Simulation summary

| Compound | Symmetry | Case | Method | Average volume per atom [Å^3/atom] | measured |
|---|---|---|---|---|---|
| MnPtO3 | R3c, no. 161 | - | r2SCAN meta-GGA | 11.0 | - |
| V3Os5Si | P-6, no. 174 | - | r2SCAN meta-GGA | 13.7 | - |
| MgMnSi | P4/nmm, no. 129 | - | r2SCAN meta-GGA | 18.9 | - |
| elpasolite Rb2NaYF6 | - | - | r2SCAN meta-GGA | 17.1 | volume = 17.59 Å³/atom (diffraction) |
| Ag2CuNbSe4 | I222, no. 23 | - | r2SCAN meta-GGA | 24.6 | - |
| KOsO3 | Pm-3m | - | DFT (PBE) | 12.0 | - |
| Sc4Rh7Si6 | I4/mmm | - | r2SCAN meta-GGA | 15.9 | - |
| NbIr | Pnma, no. 62 | - | r2SCAN meta-GGA | 16.7 | NbIr (P4/mmm): volume = 15.68 Å³/atom (diffraction) |
| technetium(IV) bromide | P2/m, no. 10 | - | r2SCAN+rVV10 | 27.7 | TcBr4 (Pbca): volume = 28.38 Å³/atom (157 K, diffraction) |
| Cs2Cu2HfSe4 | P42/mcm, no. 132 | - | DFT (PBE) | 29.5 | - |
| NaMn2AlO6 | C2/m, no. 12 | - | r2SCAN+rVV10 | 10.3 | - |
| silver tetrathiophosphate | C2, no. 5 | - | r2SCAN+rVV10 | 20.8 | Ag3PS4 (Pmn21): volume = 21.32 Å³/atom (diffraction) |
| Cs2NaLaAs2 | P3m1 | - | r2SCAN meta-GGA | 43.0 | - |
| lithium manganese orthosilicate | P21, no. 4 | - | r2SCAN+U | 10.7 | Li2MnSiO4 (Pmn21): volume = 10.52 Å³/atom (295 K, diffraction) |
| Ta3GeC | Pnma | - | r2SCAN meta-GGA | 15.1 | - |
| V9Si7N2 | P312, no. 149 | NM calculation | r2SCAN meta-GGA | 11.7 | - |